Computed values

trigonal SrTh₂N₂F₄ (P-3m1), temperature: 300; Boltzmann equation in PET-MAD, on a structure that the potential relaxed and DFT didn't; mean LTC at 300 K (phonon Boltzmann equation, machine-learned force field): 3.66 W m⁻¹ K⁻¹; highest principal lattice thermal conductivity at 300 K from the Peierls–Boltzmann equation with a machine-learned force field: 4.32 W m⁻¹ K⁻¹; Boltzmann-transport lattice thermal conductivity κl along the poorest-conducting direction at 300 K from a machine-learned force field: 2.35 W m⁻¹ K⁻¹; lattice thermal conductivity anisotropy ratio κ_max/κ_min at 300 K (BTE, machine-learned potential): 1.83; MLIP-BTE average κ_lat at 300 K with no isotope scattering: 3.67 W m⁻¹ K⁻¹; mean ratio of phonon linewidth to phonon frequency at 300 K from the Boltzmann equation with MLIP force constants: 3.2 %
Li2BeBrCl3 (R-3), temperature: 300; Boltzmann equation in PET-MAD, on a structure that the potential relaxed and DFT didn't; mean LTC at 300 K (phonon Boltzmann equation, machine-learned force field): 0.47 W m⁻¹ K⁻¹; highest principal lattice thermal conductivity at 300 K from the Peierls–Boltzmann equation with a machine-learned force field: 0.50 W m⁻¹ K⁻¹; Boltzmann-transport lattice thermal conductivity κl along the poorest-conducting direction at 300 K from a machine-learned force field: 0.45 W m⁻¹ K⁻¹; lattice thermal conductivity anisotropy ratio κ_max/κ_min at 300 K (BTE, machine-learned potential): 1.10; MLIP-BTE average κ_lat at 300 K with no isotope scattering: 0.47 W m⁻¹ K⁻¹; mean ratio of phonon linewidth to phonon frequency at 300 K from the Boltzmann equation with MLIP force constants: 7.1 %
rhombohedral sodium indate (R-3m), temperature: 300; Boltzmann equation in PET-MAD (on a structure that the potential relaxed and DFT didn't); mean LTC at 300 K (phonon Boltzmann equation, machine-learned force field): 11.00 W m⁻¹ K⁻¹; highest principal lattice thermal conductivity at 300 K from the Peierls–Boltzmann equation with a machine-learned force field: 13.90 W m⁻¹ K⁻¹; Boltzmann-transport lattice thermal conductivity κl along the poorest-conducting direction at 300 K from a machine-learned force field: 5.30 W m⁻¹ K⁻¹; lattice thermal conductivity anisotropy ratio κ_max/κ_min at 300 K (BTE, machine-learned potential): 2.63; MLIP-BTE average κ_lat at 300 K with no isotope scattering: 11.10 W m⁻¹ K⁻¹; mean ratio of phonon linewidth to phonon frequency at 300 K from the Boltzmann equation with MLIP force constants: 2.4 %
cubic VPtAl (F-43m), temperature: 300; Boltzmann equation in PET-OMat, on a structure that the potential relaxed and DFT didn't; mean LTC at 300 K (phonon Boltzmann equation, machine-learned force field): 29.66 W m⁻¹ K⁻¹; highest principal lattice thermal conductivity at 300 K from the Peierls–Boltzmann equation with a machine-learned force field: 29.66 W m⁻¹ K⁻¹; Boltzmann-transport lattice thermal conductivity κl along the poorest-conducting direction at 300 K from a machine-learned force field: 29.66 W m⁻¹ K⁻¹; lattice thermal conductivity anisotropy ratio κ_max/κ_min at 300 K (BTE, machine-learned potential): 1.00; MLIP-BTE average κ_lat at 300 K with no isotope scattering: 29.82 W m⁻¹ K⁻¹; mean ratio of phonon linewidth to phonon frequency at 300 K from the Boltzmann equation with MLIP force constants: 0.6 %
SrMoO4 (I41/amd), temperature: 300; Boltzmann equation in PET-MAD, on a structure that the potential relaxed and DFT didn't; mean LTC at 300 K (phonon Boltzmann equation, machine-learned force field): 2.51 W m⁻¹ K⁻¹; highest principal lattice thermal conductivity at 300 K from the Peierls–Boltzmann equation with a machine-learned force field: 3.47 W m⁻¹ K⁻¹; Boltzmann-transport lattice thermal conductivity κl along the poorest-conducting direction at 300 K from a machine-learned force field: 2.03 W m⁻¹ K⁻¹; lattice thermal conductivity anisotropy ratio κ_max/κ_min at 300 K (BTE, machine-learned potential): 1.71; MLIP-BTE average κ_lat at 300 K with no isotope scattering: 2.53 W m⁻¹ K⁻¹; mean ratio of phonon linewidth to phonon frequency at 300 K from the Boltzmann equation with MLIP force constants: 5.1 % [measured: SrMoO4 (scheelite, I41/a): thermal conductivity = 0.041 W/(cm K) (single crystal, along c)]
3R-copper scandium oxide, temperature: 300; Boltzmann equation in PET-MAD, on a structure that the potential relaxed and DFT didn't; mean LTC at 300 K (phonon Boltzmann equation, machine-learned force field): 24.45 W m⁻¹ K⁻¹; highest principal lattice thermal conductivity at 300 K from the Peierls–Boltzmann equation with a machine-learned force field: 35.75 W m⁻¹ K⁻¹; Boltzmann-transport lattice thermal conductivity κl along the poorest-conducting direction at 300 K from a machine-learned force field: 18.8 W m⁻¹ K⁻¹; lattice thermal conductivity anisotropy ratio κ_max/κ_min at 300 K (BTE, machine-learned potential): 1.90; MLIP-BTE average κ_lat at 300 K with no isotope scattering: 24.97 W m⁻¹ K⁻¹; mean ratio of phonon linewidth to phonon frequency at 300 K from the Boltzmann equation with MLIP force constants: 1.4 %
tetragonal Be₂PdS₃ (P4₂/mmc), temperature: 300; Boltzmann equation in PET-MAD, on a structure that the potential relaxed and DFT didn't; mean LTC at 300 K (phonon Boltzmann equation, machine-learned force field): 45.47 W m⁻¹ K⁻¹; highest principal lattice thermal conductivity at 300 K from the Peierls–Boltzmann equation with a machine-learned force field: 60.02 W m⁻¹ K⁻¹; Boltzmann-transport lattice thermal conductivity κl along the poorest-conducting direction at 300 K from a machine-learned force field: 16.37 W m⁻¹ K⁻¹; lattice thermal conductivity anisotropy ratio κ_max/κ_min at 300 K (BTE, machine-learned potential): 3.67; MLIP-BTE average κ_lat at 300 K with no isotope scattering: 49.34 W m⁻¹ K⁻¹; mean ratio of phonon linewidth to phonon frequency at 300 K from the Boltzmann equation with MLIP force constants: 0.3 %
monoclinic NaLiSiS₃ (P2₁/c), temperature: 300; Boltzmann equation in PET-MAD, on a structure that the potential relaxed and DFT didn't; mean LTC at 300 K (phonon Boltzmann equation, machine-learned force field): 1.13 W m⁻¹ K⁻¹; highest principal lattice thermal conductivity at 300 K from the Peierls–Boltzmann equation with a machine-learned force field: 1.24 W m⁻¹ K⁻¹; Boltzmann-transport lattice thermal conductivity κl along the poorest-conducting direction at 300 K from a machine-learned force field: 1.03 W m⁻¹ K⁻¹; lattice thermal conductivity anisotropy ratio κ_max/κ_min at 300 K (BTE, machine-learned potential): 1.20; MLIP-BTE average κ_lat at 300 K with no isotope scattering: 1.14 W m⁻¹ K⁻¹; mean ratio of phonon linewidth to phonon frequency at 300 K from the Boltzmann equation with MLIP force constants: 4.3 %
M'-lutetium tantalate (P2/c), temperature: 300; Boltzmann equation in PET-MAD, on a structure that the potential relaxed and DFT didn't; mean LTC at 300 K (phonon Boltzmann equation, machine-learned force field): 5.60 W m⁻¹ K⁻¹; highest principal lattice thermal conductivity at 300 K from the Peierls–Boltzmann equation with a machine-learned force field: 7.16 W m⁻¹ K⁻¹; Boltzmann-transport lattice thermal conductivity κl along the poorest-conducting direction at 300 K from a machine-learned force field: 3.35 W m⁻¹ K⁻¹; lattice thermal conductivity anisotropy ratio κ_max/κ_min at 300 K (BTE, machine-learned potential): 2.14; MLIP-BTE average κ_lat at 300 K with no isotope scattering: 5.60 W m⁻¹ K⁻¹; mean ratio of phonon linewidth to phonon frequency at 300 K from the Boltzmann equation with MLIP force constants: 2.2 %
KNaTa2S4 (P-3m1), temperature: 300; Boltzmann equation in PET-MAD, on a structure that the potential relaxed and DFT didn't; mean LTC at 300 K (phonon Boltzmann equation, machine-learned force field): 12.72 W m⁻¹ K⁻¹; highest principal lattice thermal conductivity at 300 K from the Peierls–Boltzmann equation with a machine-learned force field: 17.56 W m⁻¹ K⁻¹; Boltzmann-transport lattice thermal conductivity κl along the poorest-conducting direction at 300 K from a machine-learned force field: 3.03 W m⁻¹ K⁻¹; lattice thermal conductivity anisotropy ratio κ_max/κ_min at 300 K (BTE, machine-learned potential): 5.80; MLIP-BTE average κ_lat at 300 K with no isotope scattering: 12.81 W m⁻¹ K⁻¹; mean ratio of phonon linewidth to phonon frequency at 300 K from the Boltzmann equation with MLIP force constants: 1.0 %
orthorhombic CaAl₂ThO₆ (Pmn2₁), temperature: 300; Boltzmann equation in PET-MAD, on a structure that the potential relaxed and DFT didn't; mean LTC at 300 K (phonon Boltzmann equation, machine-learned force field): 5.21 W m⁻¹ K⁻¹; highest principal lattice thermal conductivity at 300 K from the Peierls–Boltzmann equation with a machine-learned force field: 5.96 W m⁻¹ K⁻¹; Boltzmann-transport lattice thermal conductivity κl along the poorest-conducting direction at 300 K from a machine-learned force field: 4.84 W m⁻¹ K⁻¹; lattice thermal conductivity anisotropy ratio κ_max/κ_min at 300 K (BTE, machine-learned potential): 1.23; MLIP-BTE average κ_lat at 300 K with no isotope scattering: 5.22 W m⁻¹ K⁻¹; mean ratio of phonon linewidth to phonon frequency at 300 K from the Boltzmann equation with MLIP force constants: 2.2 %
calcite calcium carbonate (R-3c), temperature: 300; Boltzmann equation in PET-MAD, on a structure that the potential relaxed and DFT didn't; mean LTC at 300 K (phonon Boltzmann equation, machine-learned force field): 3.53 W m⁻¹ K⁻¹; highest principal lattice thermal conductivity at 300 K from the Peierls–Boltzmann equation with a machine-learned force field: 3.86 W m⁻¹ K⁻¹; Boltzmann-transport lattice thermal conductivity κl along the poorest-conducting direction at 300 K from a machine-learned force field: 3.36 W m⁻¹ K⁻¹; lattice thermal conductivity anisotropy ratio κ_max/κ_min at 300 K (BTE, machine-learned potential): 1.15; MLIP-BTE average κ_lat at 300 K with no isotope scattering: 3.54 W m⁻¹ K⁻¹; mean ratio of phonon linewidth to phonon frequency at 300 K from the Boltzmann equation with MLIP force constants: 4.8 % [measured: thermal conductivity = 3.57 W/(m K) (calcite)]
monoclinic BaSc₂F₈ (C2/m), temperature: 300; Boltzmann equation in PET-OMAD (on a structure that the potential relaxed and DFT didn't); mean LTC at 300 K (phonon Boltzmann equation, machine-learned force field): 2.80 W m⁻¹ K⁻¹; highest principal lattice thermal conductivity at 300 K from the Peierls–Boltzmann equation with a machine-learned force field: 3.40 W m⁻¹ K⁻¹; Boltzmann-transport lattice thermal conductivity κl along the poorest-conducting direction at 300 K from a machine-learned force field: 2.20 W m⁻¹ K⁻¹; lattice thermal conductivity anisotropy ratio κ_max/κ_min at 300 K (BTE, machine-learned potential): 1.56; MLIP-BTE average κ_lat at 300 K with no isotope scattering: 2.80 W m⁻¹ K⁻¹; mean ratio of phonon linewidth to phonon frequency at 300 K from the Boltzmann equation with MLIP force constants: 4.6 %
monoclinic indium(III) selenide (P2₁/m), temperature: 300; Boltzmann equation in PET-MAD, on a structure that the potential relaxed and DFT didn't; mean LTC at 300 K (phonon Boltzmann equation, machine-learned force field): 1.45 W m⁻¹ K⁻¹; highest principal lattice thermal conductivity at 300 K from the Peierls–Boltzmann equation with a machine-learned force field: 2.49 W m⁻¹ K⁻¹; Boltzmann-transport lattice thermal conductivity κl along the poorest-conducting direction at 300 K from a machine-learned force field: 0.84 W m⁻¹ K⁻¹; lattice thermal conductivity anisotropy ratio κ_max/κ_min at 300 K (BTE, machine-learned potential): 2.97; MLIP-BTE average κ_lat at 300 K with no isotope scattering: 1.46 W m⁻¹ K⁻¹; mean ratio of phonon linewidth to phonon frequency at 300 K from the Boltzmann equation with MLIP force constants: 3.4 % [measured: In2Se3 (α): thermal conductivity = 1.05 W/(m K) (300 K)]
hexagonal sodium cobalt oxide (P6₃/mmc), temperature: 300; Boltzmann equation in PET-MAD, on a structure that the potential relaxed and DFT didn't; mean LTC at 300 K (phonon Boltzmann equation, machine-learned force field): 38.33 W m⁻¹ K⁻¹; highest principal lattice thermal conductivity at 300 K from the Peierls–Boltzmann equation with a machine-learned force field: 52.12 W m⁻¹ K⁻¹; Boltzmann-transport lattice thermal conductivity κl along the poorest-conducting direction at 300 K from a machine-learned force field: 10.75 W m⁻¹ K⁻¹; lattice thermal conductivity anisotropy ratio κ_max/κ_min at 300 K (BTE, machine-learned potential): 4.85; MLIP-BTE average κ_lat at 300 K with no isotope scattering: 38.35 W m⁻¹ K⁻¹; relative weight of the Wigner coherence term in κ_lat at 300 K (BTE with an ML interatomic potential): 1 % [measured: NaCoO2 (R-3m): thermal conductivity = 37 W/(m K) (in the basal plane, 300 K)]
Fe2RuTe6 (Pnnm), temperature: 300; Boltzmann equation in PET-MAD, on a structure that the potential relaxed and DFT didn't; mean LTC at 300 K (phonon Boltzmann equation, machine-learned force field): 12.56 W m⁻¹ K⁻¹; highest principal lattice thermal conductivity at 300 K from the Peierls–Boltzmann equation with a machine-learned force field: 13.60 W m⁻¹ K⁻¹; Boltzmann-transport lattice thermal conductivity κl along the poorest-conducting direction at 300 K from a machine-learned force field: 10.93 W m⁻¹ K⁻¹; lattice thermal conductivity anisotropy ratio κ_max/κ_min at 300 K (BTE, machine-learned potential): 1.24; MLIP-BTE average κ_lat at 300 K with no isotope scattering: 13.23 W m⁻¹ K⁻¹; mean ratio of phonon linewidth to phonon frequency at 300 K from the Boltzmann equation with MLIP force constants: 0.5 %